Computed values

Q: What does DFT-LDA give for Mo4IrCoSi2 (No. 115)?
A: The magnetic moment is 0.08 μB/atom.

Task: estimate the DFT (PBEsol) result for MnFe3Co2Ni2 (No. 38) (at 10 gigapascals).
Answer: magnetic moment 1.05 μB/atom

Task: estimate the MGGAC result for D023 MnPd3 (I4/mmm) (+2% biaxial strain in the (100) plane).
Answer: magnetic moment 1.26 μB/atom

Q: What does PBEsol+SOC give for La2ScFeO6 (No. 187)?
A: The magnetic moment is 0.50 μB/atom.

Q: What does HISS give for NiFe (No. 131) (Pmmm initial structure)?
A: The magnetic moment is 1.88 μB/atom.
When NiFe (alloy, Fm-3m) is measured, the saturation moment per atom is 1.64 μB (magnetic induction).

Q: What does DFT (PBEsol) give for CoNiPt2 (No. 25)?
A: The magnetic moment is 0.82 μB/atom.

Q: What does DFT-LDA give for VTe2 (No. 164)?
A: The magnetic moment is 0.00 μB/atom.

Q: What does HISS give for DyMoO4 (No. 141)?
A: The magnetic moment is 0.67 μB/atom.

Task: estimate the r2SCAN+rVV10 result for MnCrF6 (No. 148) (fixed CdCrF6 cell).
Answer: magnetic moment 0.88 μB/atom

Task: estimate the DFT (PBEsol) result for Ti2NbVO8 (No. 47).
Answer: magnetic moment 0.14 μB/atom

Q: What does DFT (PBEsol) give for UIr3B2 (P6/mmm) (+1.5% uniaxial strain along [0001])?
A: The magnetic moment is 0.31 μB/atom.

Task: estimate the DFT (PBEsol) result for Mn3N2 (No. 139) (+1.5% [001] uniaxial strain) (remark: not the ground state).
Answer: magnetic moment 1.31 μB/atom

Task: estimate the DFT (r2SCAN) result for Co8Ag (I4/mmm) (on the lattice of Ir8Ag).
Answer: magnetic moment 1.76 μB/atom

Task: estimate the DFT (r2SCAN) result for MnFePtNi5 (Amm2) (+2% uniaxial strain along [100]).
Answer: magnetic moment 1.35 μB/atom

Q: What does DFT (r2SCAN) give for FeAu7 (No. 225)?
A: The magnetic moment is 0.41 μB/atom.

Q: What does hybrid DFT (HSE06) give for KRuF6 (R-3)?
A: The magnetic moment is 0.38 μB/atom.

Task: estimate the rev-vdW-DF2 result for Cu2VTe3 (No. 11).
Answer: magnetic moment 0.21 μB/atom

Q: What does PBEsol+SOC give for PdNi2Zn (P4/mmm)?
A: The magnetic moment is 0.27 μB/atom.

Q: What does hybrid DFT (HSE06) give for ZrCoNi6 (No. 123)?
A: The magnetic moment is 0.53 μB/atom.

Task: estimate the DFT (PBEsol) result for MnFe3Pd (No. 107).
Answer: magnetic moment 2.19 μB/atom

Q: What does DFT (PBEsol) give for YMn3Ga9 (No. 12) (+3% [001] uniaxial strain)?
A: The magnetic moment is 0.34 μB/atom.

Q: What does AM05 give for Mn2SiGe (P21)?
A: The magnetic moment is 0.85 μB/atom.
When MnSi0.5Ge0.5 (alloy, B20 cubic chiral, P213) is measured, the saturation moment per atom is 0.5 μB (high-field magnetization).

Task: estimate the DFT-LDA result for cubic perovskite SrFeO3 (No. 221) (up-up-down magnetic order).
Answer: magnetic moment 0.24 μB/atom
Experimentally, SrFeO3 (Pm-3m) has a saturation moment per atom of 0.7 μB (in a saturating field, 4 K, pulsed-field magnetization along [111]).

Task: estimate the hybrid DFT (HSE06) result for GdCoPbSi2 (No. 39).
Answer: magnetic moment 1.39 μB/atom